Calculated properties

[PBEsol] cubic ordered K₀.₂₅Na₀.₇₅F [Pm3̄m]: volume = 14.5 Å³ per atom
[CHGNet 0.3.0 (machine-learned potential)] AlB2-type magnesium diboride, [0001] axis strained uniaxially by -0.8%: volume = 9.6 Å³ per atom [measured: unstrained MgB2 (P6/mmm): volume 9.68 Å³/atom (diffraction)]
[PET-MAD-S 1.6 (machine-learned potential)] cubic TaTiMo₂ [Fm3̄m]: volume = 16.4 Å³ per atom
[PBEsol] half-Heusler YPdBi [F-43m]: volume = 24.2 Å³ per atom
[PBE] tetragonal In₂AlN₃ [I4̄m2]: volume = 14.0 Å³ per atom
[rigid-ion Morse (force field)] MgZnO2 [R3m], +2.25% uniaxial strain along [11-20]: volume = 11.9 Å³ per atom
[PET-MAD-S 1.6 (machine-learned potential)] tetragonal ordered Mg₀.₅Zn₀.₅Se [P4̄m2]: volume = 24.5 Å³ per atom
[PBE] NiAs-type lanthanum monoiodide: volume = 33.7 Å³ per atom [measured: volume 32.46 Å³/atom (diffraction)]
[PBE] trigonal AuCu₂In [P3̄m1]: volume = 16.7 Å³ per atom
[PBE] Cu [Fm-3m], +0.75% biaxial strain in the (001) plane: volume = 12.0 Å³ per atom [measured: unstrained Cu (Fm-3m): volume 11.49 Å³/atom (180 K, diffraction)]
[PBEsol] B1 calcium selenide, [001] axis strained uniaxially by +2.25%: volume = 25.7 Å³ per atom
[LDA] chalcopyrite LiGaTe2 [I-42d]: volume = 28.3 Å³ per atom
[PBEsol] rhombohedral ordered Cd₀.₅Zn₀.₅S [R3m]: volume = 21.9 Å³ per atom
[PET-OMAD-S (machine-learned potential)] cubic ordered Rb₀.₂₅K₀.₇₅Cl [Pm3̄m]: volume = 31.7 Å³ per atom
[Tersoff (force field)] zinc-blende Si₀.₅Ge₀.₅: volume = 21.3 Å³ per atom
[PET-MAD-S 1.6 (machine-learned potential)] cubic calcium fluoride: volume = 13.5 Å³ per atom [measured: volume 13.50 Å³/atom (100 K, diffraction)]
[PET-OMAD-S (machine-learned potential)] rhombohedral gallium tribromide [R3̄c]: volume = 25.6 Å³ per atom [measured: GaBr3 (P21/c): volume 32.76 Å³/atom (diffraction)]
[MACE-MPA-0 (machine-learned potential)] InAlO3 [R3m], -1.2% biaxial strain in the (0001) plane: volume = 11.1 Å³ per atom
[PW91] cubic platinum [Fm3̄m]: volume = 15.7 Å³ per atom [measured: volume 15.09 Å³/atom (diffraction)]
[SevenNet-l3i5 (machine-learned potential)] B2 RuAl [Pm-3m], +0.8% uniaxial strain along [110]: volume = 13.6 Å³ per atom [measured: unstrained RuAl (Pm-3m): volume 13.39 Å³/atom (diffraction)]
[PET-OMAD-S (machine-learned potential)] tetragonal hafnium silicon telluride [P4/nmm]: volume = 21.3 Å³ per atom [measured: volume 21.84 Å³/atom (diffraction)]
[PET-OMat-S (machine-learned potential)] rock-salt LiCl [Fm-3m], +1.2% biaxial strain in the (001) plane: volume = 17.2 Å³ per atom [measured: unstrained LiCl (Fm-3m): volume 17.00 Å³/atom (diffraction)]
[PET-OMat-S+D3(BJ) (machine-learned potential)] periclase (magnesium oxide), at p = 6 GPa: volume = 9.0 Å³ per atom [measured: MgO (Fm-3m) at ambient pressure: volume 9.34 Å³/atom (296 K, diffraction)]
[PBEsol+D3] wurtzite zinc oxide [P6₃mc]: volume = 11.7 Å³ per atom [measured: volume 11.80 Å³/atom (diffraction)]